DFT results

r²SCAN+U predicts that triclinic MnV$_{5}$(PO$_{4}$)$_{6}$ [P1] has a rigidity modulus of 39.5 GPa, a Young's modulus E of 108 GPa, a transverse contraction ratio of 0.36, a mass density of 3.39 g/cm^3, a K of 122 GPa and an A$_{U}$ of 1.9.
DFT-r2SCAN predicts that monoclinic PdPtGe$_{2}$ [P2$_{1}$/m] has a rigidity modulus of 59.8 GPa, a Young's modulus E of 158 GPa, a transverse contraction ratio of 0.32, a mass density of 11.4 g/cm^3, a K of 145 GPa and an A$_{U}$ of 0.40.
r²SCAN+rVV10 gives rhombohedral Bi$_{2}$TeI [R$\bar{3}$m] a rigidity modulus of 11.7 GPa, a Young's modulus E of 30.0 GPa, a transverse contraction ratio of 0.28, a mass density of 7.32 g/cm^3, a K of 20.0 GPa and an A$_{U}$ of 2.1. Experiment gives Bi2TeI (R-3m) a bulk modulus of 37 GPa (powder, synchrotron XRD in a diamond anvil cell).
DFT-r2SCAN predicts that monoclinic Y$_{5}$ScP$_{6}$ [C2/m] has a rigidity modulus of 64.2 GPa, a Young's modulus E of 156 GPa, a transverse contraction ratio of 0.21, a mass density of 4.20 g/cm^3, a K of 91.1 GPa and an A$_{U}$ of 0.34.
r²SCAN+U gives hexagonal rubidium nickel trifluoride [P6$_{3}$/mmc] a rigidity modulus of 36.3 GPa, a Young's modulus E of 92.5 GPa, a transverse contraction ratio of 0.27, a mass density of 4.73 g/cm^3, a K of 68.3 GPa and an A$_{U}$ of 0.01. In experiments on it, the density is 4.74 g/cm³ (6H, powder, X-ray density, X-ray diffraction).
DFT-r2SCAN predicts that tetragonal Sr$_{2}$AgZn$_{7}$ [P$\bar{4}$m2] has a rigidity modulus of 16.0 GPa, a Young's modulus E of 43.7 GPa, a transverse contraction ratio of 0.37, a mass density of 6.02 g/cm^3, a K of 55.5 GPa and an A$_{U}$ of 3.2.
DFT-r2SCAN predicts that SrLaAu3 [Cmcm] has a rigidity modulus of 19.7 GPa, a Young's modulus E of 53.3 GPa, a transverse contraction ratio of 0.35, a mass density of 10.1 g/cm^3, a K of 58.0 GPa and an A$_{U}$ of 0.85.
DFT-r2SCAN gives tetragonal SrCu$_{6}$Si$_{2}$ [P4/mmm] a rigidity modulus of 55.5 GPa, a Young's modulus E of 142 GPa, a transverse contraction ratio of 0.28, a mass density of 6.58 g/cm^3, a K of 106 GPa and an A$_{U}$ of 1.3.
DFT-r2SCAN predicts that orthorhombic YbIn$_{2}$S$_{4}$ [Cccm] has a rigidity modulus of 19.9 GPa, a Young's modulus E of 51.6 GPa, a transverse contraction ratio of 0.30, a mass density of 5.28 g/cm^3, a K of 40.4 GPa and an A$_{U}$ of 1.5. In experiments on YbIn2S4 (hexagonal), the density is 5.46 g/cm³ (single crystal, X-ray density).
DFT-r2SCAN predicts that orthorhombic ScZr$_{2}$Sb [Cmcm] has a rigidity modulus of 42.1 GPa, a Young's modulus E of 109 GPa, a transverse contraction ratio of 0.29, a mass density of 6.17 g/cm^3, a K of 85.2 GPa and an A$_{U}$ of 0.82.
r²SCAN+U predicts that monoclinic Ca$_{2}$MnNb$_{2}$O$_{8}$ [C2/c] has a rigidity modulus of 42.4 GPa, a Young's modulus E of 114 GPa, a transverse contraction ratio of 0.34, a mass density of 4.56 g/cm^3, a K of 114 GPa and an A$_{U}$ of 0.74.
DFT-r2SCAN gives rhombohedral Ni$_{4}$Sb$_{3}$Se$_{5}$ [R3] a rigidity modulus of 50.3 GPa, a Young's modulus E of 129 GPa, a transverse contraction ratio of 0.28, a mass density of 7.47 g/cm^3, a K of 96.7 GPa and an A$_{U}$ of 0.17.
DFT-r2SCAN predicts that hexagonal VNi$_{6}$Pt [P$\bar{6}$m2] has a rigidity modulus of 83.4 GPa, a Young's modulus E of 222 GPa, a transverse contraction ratio of 0.33, a mass density of 10.9 g/cm^3, a K of 215 GPa and an A$_{U}$ of 0.27.
DFT-r2SCAN gives CaMgIr [Pnma] a rigidity modulus of 36.4 GPa, a Young's modulus E of 93.8 GPa, a transverse contraction ratio of 0.29, a mass density of 6.86 g/cm^3, a K of 73.8 GPa and an A$_{U}$ of 0.33.
DFT-r2SCAN predicts that ZrTi2GaC [P4/mmm] has a rigidity modulus of 90.3 GPa, a Young's modulus E of 226 GPa, a transverse contraction ratio of 0.25, a mass density of 5.70 g/cm^3, a K of 152 GPa and an A$_{U}$ of 0.67.
DFT-r2SCAN gives monoclinic Ba$_{2}$Zn$_{2}$Ga [C2/m] a rigidity modulus of 9.2 GPa, a Young's modulus E of 24.6 GPa, a transverse contraction ratio of 0.34, a mass density of 5.36 g/cm^3, a K of 25.0 GPa and an A$_{U}$ of 2.4.
DFT-r2SCAN predicts that Zn2In2O5 [P63/mmc] has a rigidity modulus of 46.8 GPa, a Young's modulus E of 127 GPa, a transverse contraction ratio of 0.36, a mass density of 6.30 g/cm^3, a K of 153 GPa and an A$_{U}$ of 0.45.
r²SCAN+rVV10 predicts that monoclinic ScPS$_{4}$ (scandium thiophosphate) [P2$_{1}$/c] has a rigidity modulus of 15.1 GPa, a Young's modulus E of 38.1 GPa, a transverse contraction ratio of 0.26, a mass density of 2.59 g/cm^3, a K of 22.7 GPa and an A$_{U}$ of 3.7.
DFT-r2SCAN predicts that tetragonal Ti$_{2}$FeIr$_{2}$CuIn$_{2}$ [P$\bar{4}$m2] has a rigidity modulus of 51.4 GPa, a Young's modulus E of 140 GPa, a transverse contraction ratio of 0.37, a mass density of 11.2 g/cm^3, a K of 175 GPa and an A$_{U}$ of 1.7.
DFT-r2SCAN predicts that orthorhombic CsH$_{2}$AsO$_{4}$ (caesium dihydrogen arsenate) [Fdd2] has a rigidity modulus of 9.3 GPa, a Young's modulus E of 24.6 GPa, a transverse contraction ratio of 0.33, a mass density of 3.55 g/cm^3, a K of 23.4 GPa and an A$_{U}$ of 4.8. In experiments on CsH2AsO4 (I-42d), the density is 3.53 g/cm³ (single crystal).
r²SCAN+rVV10 gives C10H15CaNO9P2 [P-1] a rigidity modulus of 11.7 GPa, a Young's modulus E of 30.9 GPa, a transverse contraction ratio of 0.33, a mass density of 1.78 g/cm^3, a K of 26.0 GPa and an A$_{U}$ of 5.6.
DFT-r2SCAN gives hexagonal LaRh$_{6}$GeSi$_{3}$ [P$\bar{6}$m2] a rigidity modulus of 89.0 GPa, a Young's modulus E of 233 GPa, a transverse contraction ratio of 0.31, a mass density of 9.17 g/cm^3, a K of 204 GPa and an A$_{U}$ of 0.11.
DFT-r2SCAN gives tetragonal CaNiRuSi$_{2}$ [I$\bar{4}$m2] a rigidity modulus of 82.4 GPa, a Young's modulus E of 202 GPa, a transverse contraction ratio of 0.23, a mass density of 5.35 g/cm^3, a K of 122 GPa and an A$_{U}$ of 0.22.
DFT-r2SCAN gives rhombohedral Zr$_{6}$Ti$_{12}$O [R$\bar{3}$m] a rigidity modulus of 43.7 GPa, a Young's modulus E of 116 GPa, a transverse contraction ratio of 0.33, a mass density of 5.37 g/cm^3, a K of 111 GPa and an A$_{U}$ of 0.05.